Calculated properties

Sr<sub>2</sub>LuSbO<sub>6</sub> (No. 225), compare: structure by PBEsol → E<sub>g</sub> (PBEsol) 3.63 eV
V2B2C (R-3m), compare: mixture by PBEsol → E<sub>g</sub> (PBEsol) 0.00 eV
delta-Ni<sub>3</sub>Sb, compare: mixture by PBEsol → E<sub>g</sub> (PBEsol) 0.00 eV
CsCu3Se2 (P-3m1), compare: mixture by PBEsol → E<sub>g</sub> (PBEsol) 1.37 eV
C15 CaNi<sub>2</sub> (No. 227), compare: unasked by PBEsol → E<sub>g</sub> (PBEsol) 0.00 eV [expt.: band gap 0 eV (a metal, no gap)]
PbBe(OH)<sub>4</sub> (No. 4), compare: mixture by PBEsol → E<sub>g</sub> (PBEsol) 3.51 eV
Hf9Se (P-6m2), compare: mixture by PBEsol → E<sub>g</sub> (PBEsol) 0.00 eV
η-MgZn<sub>2</sub> (No. 194), compare: elements by PBEsol → E<sub>g</sub> (PBEsol) 0.00 eV [expt.: band gap 0 eV (metallic, no gap)]
CaTmNiGe3 (Cmmm), compare: mixture by PBEsol (remark: 4f levels left out) → E<sub>g</sub> (PBEsol) 0.00 eV
Ta<sub>5</sub>WTe<sub>2</sub> (No. 99), compare: mixture by PBEsol → E<sub>g</sub> (PBEsol) 0.00 eV
Ba3MoO6 (P21/c), compare: mixture by PBEsol → E<sub>g</sub> (PBEsol) 2.20 eV
Y<sub>2</sub>SbAs (No. 166), compare: mixture by PBEsol → E<sub>g</sub> (PBEsol) 0.00 eV
AcPtAl (No. 198), compare: elements by PBEsol → E<sub>g</sub> (PBEsol) 0.00 eV
Ti<sub>2</sub>WAl (No. 225), compare: structure by PBEsol → E<sub>g</sub> (PBEsol) 0.00 eV
K<sub>2</sub>ZnF<sub>4</sub> (No. 227), compare: structure by PBEsol → E<sub>g</sub> (PBEsol) 4.95 eV
Hf<sub>3</sub>Co<sub>4</sub>NiB<sub>2</sub> (No. 127), compare: elements by PBEsol → E<sub>g</sub> (PBEsol) 0.00 eV
Y<sub>2</sub>Rh<sub>3</sub>PtSi<sub>4</sub> (No. 72), compare: mixture by PBEsol → E<sub>g</sub> (PBEsol) 0.00 eV
Ti<sub>2</sub>ZnN MAX phase, compare: structure by PBEsol → E<sub>g</sub> (PBEsol) 0.00 eV
BeB<sub>2</sub>C<sub>2</sub> (No. 59), compare: mixture by PBEsol → E<sub>g</sub> (PBEsol) 0.09 eV
BaF<sub>2</sub> (No. 129), compare: structure by PBEsol → E<sub>g</sub> (PBEsol) 6.37 eV [expt.: BaF2 (cubic fluorite, Fm-3m): band gap 11.0 eV]